compound	symmetry	case	method	remark	result	lab value
In4Se3S	R3m	-0.5% uniaxial strain along [11-20]	rVV10	-	V/N 29.7 Å³/atom	-
triclinic LiAgIn2Se3S	P1	-	LDA	doubtful: it includes the strain energy of another functional's geometry	ΔHf -0.62 eV/atom	-
tetragonal K2Na2SeTe	P4mm	-	PET-MAD-S 1.6 (machine-learned potential)	-	ΔHf -1.27 eV/atom	-
tetragonal TbSF	P4/nmm	-	PBEsol+U	-	V/N 16.1 Å³/atom	volume 16.55 Å³/atom (diffraction)
orthorhombic MgB2C2	Pnnm	+3.6% shear deformation between [010] and [001]	CHGNet 0.3.0 (machine-learned potential)	-	strain energy Es 1.260 meV per atom; τ_shear 1.270 GPa	-
hexagonal calcium monotelluride	P6_3/mmc	+1.5% axial strain in the [1-100] direction	PET-OMat-S+D3(BJ) (machine-learned potential)	-	V/N 31.8 Å³/atom	unstrained CaTe (Fm-3m): volume 31.93 Å³/atom (diffraction)
orthorhombic NbAu5	Cmmm	-	r²SCAN	doubtful: the average over energy may be far from the value at the Fermi level itself, and can even change the other way	N(E) within ~0.2 eV of EF 0.788 states/eV per atom	-
tetragonal LaPtGe2Si	I4mm	-	r²SCAN	-	V/N 19.6 Å³/atom	-
tetragonal Na2Mg2AsSb	P4mm	-	GGA-PBEsol	-	bulk modulus 32 GPa	-
orthorhombic NbRh5	Cmmm	(001) biaxial strain, ε = -2.4%	HSE	-	N(E) within ~0.2 eV of EF 0.480 states/eV per atom; strain energy Es 25.79 meV per atom; mean in-plane stress σ∥ (positive = tensile) -12.79 GPa	-
monoclinic GaBP2	Cm	-	LDA	-	Vickers hardness (empirical model) 12.35 GPa; longitudinal sound velocity vl (polycrystalline) 7.732 km s⁻¹; transverse acoustic velocity vT in polycrystalline form 4.606 km s⁻¹; Debye temperature from elastic constants 610.8 K	-
HfVSi2O7	C2	at 1.5 GPa	r²SCAN	-	V/N 11.5 Å³/atom	-